InCa2LiO4 (space group P4/mmm) / MACE-MPA-0 (machine-learned potential) / Hill shear modulus: 31.39 GPa / Hill-averaged Young's modulus: 84.12 GPa / stiffness matrix element C11: 237.4 GPa / stiffness matrix element C12: 115.9 GPa / stiffness matrix element C13: 15.08 GPa / stiffness matrix element C33: 116.0 GPa
SnGeSe4 (space group P2/m), +2% uniaxial strain along [001], other dimensions held / PBE+D3(BJ) / mean nearest-neighbor separation: 2.631 Å / shortest Ge–X distance (X in the first shell): 2.607 Å / maximum first-shell bond length around germanium: 2.630 Å
orthorhombic PdS2 / rVV10 (remark: doubtful) / c lattice constant: 7.512 Å; vs expt.: a = 5.46, b = 5.541, c = 7.531 Å (powder, on the paper's own axes)
AlB2N3 (space group Fmm2), at 1 GPa / LDA / atomic volume: 9.4 A^3/atom
PbNb2O6 (space group R3) / PBE (remark: doubtful) / electron effective mass m*: 5.83 m0
Cd2Hg3SeTe4 (space group Imm2) / r2SCAN / formation energy per atom: -0.34 eV/atom
α-HScO2 / PBE / lattice parameter a: 10.37 Å / b: 3.234 Å / c lattice constant: 4.819 Å / theoretical density: 3.206 g cm⁻³ / mean nearest-neighbor separation: 1.464 Å; vs expt.: HScO2 (orthorhombic, Cmcm): density 3020 kg/m³
t-Te / PBE+D3(BJ) / lowest optical phonon frequency at Γ (imaginary shown as negative): 81.59 cm⁻¹
Pb2FeMoLa2 (space group P-4m2) / SevenNet-0 (machine-learned potential) (remark: without LO-TO splitting) / top zone-centre optical mode: 148 cm⁻¹
ZnPbTe2 (space group I4/mcm) / LDA / calculated electronic band gap: 0.00 eV
AlIn3As4 (space group Amm2) / PET-OMAD-S (machine-learned potential) / energy relative to the Cm ordering with 42% unlike pairs: 4.451 meV per atom
BiAuSe2 (space group P3m1) / rev-vdW-DF2 / formation energy per atom: 0.03 eV/atom
rock-salt SrSe (space group Fm-3m) / r2SCAN / atomic volume: 30.9 A^3/atom; vs expt.: volume 30.23 Å³/atom (diffraction)
VFe2Hf (space group Fm-3m) / PBEsol / lowest optical phonon frequency at Γ (imaginary shown as negative): 209.4 cm⁻¹
Cs3FBr2 (space group P-6m2) / LDA / lowest optical phonon frequency at Γ (imaginary shown as negative): 13.65 cm⁻¹
Pt2Si3 (space group P6_3/mmc), -1.5% biaxial strain in the (0001) plane / MACE-MPA-0 (machine-learned potential) / ΔE vs. the undeformed cell: 6.215 meV per atom / half-trace of the in-plane stress tensor (compression negative): -4.159 GPa
smithsonite (ZnCO3) (space group R-3c) / PBEsol / lowest optical phonon frequency at Γ (imaginary shown as negative): 150.7 cm⁻¹ / average electronic part of the relative permittivity: 3.486 / long-wavelength refractive index n_∞ averaged over polarisation directions: 1.867 / optical birefringence (extraordinary minus ordinary): -0.255; vs expt.: refractive index 1.7, size of the birefringence 0.23 (smithsonite, at 589 nm)
Ga4Te2SeS (space group P3m1) / PBE+D3(BJ) / atomic volume: 26.6 A^3/atom
FeAsCl (space group Pmn2_1) / PBE / calculated electronic band gap: 0.40 eV
AlBiScLaO6 (space group R3), -2.4% uniaxial strain along [1-100] / PBE / calculated electronic band gap: 2.47 eV
In2PAs (space group P3m1), -0.5% uniaxial strain along [0001] / PBEsol / lowest optical phonon frequency at Γ (imaginary shown as negative): 43.82 cm⁻¹
SnMoTe4, sheet / PBE / mean nearest-neighbor separation: 2.825 Å / distance between the outermost atomic planes: 4.619 Å / lattice parameter a: 3.632 Å / b: 6.371 Å / mean distance between the tin site and the 8 closest atoms: 3.069 Å
In3PSb2 (space group I4/mmm), -0.8% uniaxial strain along [001] / PET-OMAD-S (machine-learned potential) / atomic volume: 25.1 A^3/atom
Sn2In2Ag2Au3 (space group Imm2), -1.5% biaxial strain in the (100) plane / PBE / maximum first-shell bond length around gold: 2.909 Å / out-of-plane strain ε_⊥ for the (100) orientation: 2.028 %